Simulation summary

compound, space group, system, experiment, theory, remark, result
thenardite (sodium sulfate), Fddd, biaxially strained by +1.5% in the (001) plane, -, rSCAN, -, mean electron mass 0.53 electron masses
Ge2 S5 Sb1 Sc1, P3m1, -, -, LDA, -, hole mass (harmonic mean over directions) 0.558 m_e
Ir1 Pb1, R-3m, -, -, PET-OMAD-S (machine-learned potential), -, lowest optical phonon at the zone centre (negative if imaginary) 101.0 cm⁻¹
C1 Ge2 Si1, Cm, -, -, WC, -, density of states within about 0.2 eV of the Fermi level 0.166 states/eV per atom
PtNiS2, Pmmm, "+3% biaxial strain in the (001) plane, other dimensions held", -, PBEsol, -, "energy relative to the unstrained cell 21.97 meV/atom; mean in-plane stress, positive in tension 6.727 GPa"
Ca5 O6 Zn1, P-6m2, biaxially strained by +3% in the (0001) plane, -, r²SCAN, -, volume 16.5 Å³ per atom
Ga4 N5 Y1, R-3m, -, -, PBEsol, doubtful: it includes the strain energy of another functional's geometry, energy of formation -0.63 eV per atom
S3 Se5 W4, Pm, [010]–[001] shear strain: +2.4%, -, MACE-MPA-0+D3(BJ) (machine-learned potential), -, energy relative to the unstrained cell 0.598 meV/atom; shear stress 0.371 GPa
cubic cesium cadmium chloride, -, biaxially strained by -1.5% in the (001) plane, -, r2SCAN+D3(BJ), -, "energy relative to the unstrained cell 3.790 meV/atom; mean in-plane stress, positive in tension -1.256 GPa"
lithium thiophosphate, I-42m, biaxially strained by -0.75% in the (110) plane, -, PBE, -, lattice constant a 5.584 Å; lattice constant c 10.12 Å; density 1.896 g/cm³; mean distance to the nearest neighbour 2.209 Å; shortest distance from Li to its first shell of neighbours 2.401 Å; longest distance from Li to its first shell of neighbours 2.569 Å
ferroelectric lithium tantalate, R3c, -, "a = 5.153, c = 13.755 Å (rhombohedral), density 7.45 g/cm³ (3m, single crystal)", PBEsol, -, lattice constant a 5.144 Å; lattice constant c 13.78 Å; density 7.442 g/cm³; mean distance to the nearest neighbour 1.945 Å
La2ReO5, P4/n, -, -, HSE06, -, theoretical smallest direct gap 1.996 eV
In, Im-3m, -, In (I4/mmm): volume 25.49 Å³/atom (diffraction), PBEsol, -, volume 25.8 Å³ per atom
rock-salt lanthanum nitride, -, -, volume 18.62 Å³/atom (diffraction), LDA, -, volume 17.8 Å³ per atom
Ba2LaCu3O7, Pmmm, -, "a = 3.923, c = 11.782 Å (La-123 structure, X-ray diffraction, on the paper's own axes)", r²SCAN, -, lattice constant a 3.881 Å; lattice constant b 3.926 Å; lattice constant c 11.76 Å; density 6.638 g/cm³; mean distance to the nearest neighbour 2.105 Å
copper germanide, Pm-3m, -, -, r²SCAN, -, volume 12.4 Å³ per atom
Bi1 Cu6 Zn1, Pmm2, biaxially strained by -1% in the (010) plane, -, r²SCAN, -, theoretical band gap 0.00 eV
S1 Se1 W1, P-6m2, at 1.5 GPa, -, PBE+D3(BJ), -, change in volume -2.576 %
Al1 Cu2 Sb1, Pmn21, -, -, r2SCAN+rVV10, -, density of states within about 0.2 eV of the Fermi level 0.297 states/eV per atom
monoclinic zinc tungstate, -, +2% uniaxial deformation along [010], -, PBE, doubtful, hole mass (harmonic mean over directions) 1.136 m_e
C5 Ge1 Pb5 Sn1, Cm, biaxially strained by +2% in the (001) plane, -, PBEsol, -, lattice constant a 6.770 Å; lattice constant b 11.71 Å; lattice constant c 6.561 Å; density 8.740 g/cm³; mean distance to the nearest neighbour 2.301 Å; shortest distance from Ge to its first shell of neighbours 2.570 Å
Al2 As3 In3 P2, R3m, -, -, GFN1-xTB (tight binding), -, elastic constant C44 15.53 GPa; Poisson's ratio (Hill average) 0.360; Vickers hardness (empirical estimate) 2.894 GPa; longitudinal speed of sound in a polycrystal 4.349 km/s; transverse speed of sound in a polycrystal 2.031 km/s; elastic Debye temperature 234.4 K
SrCaTi2O6, Imm2, -, -, LDA, -, density 4.756 g/cm³; mean distance to the nearest neighbour 2.014 Å; lattice constant a 5.405 Å; lattice constant b 7.595 Å; lattice constant c 5.433 Å; mean distance from the Ti site to its 6 nearest neighbours 1.936 Å
Fe2 S1 Te1, -, "free-standing 2D crystal, uniaxial ΔL/L0 = +2.4% along the in-plane direction orthogonal to a shortest lattice vector", -, PBEsol, doubtful, work function 4.36 eV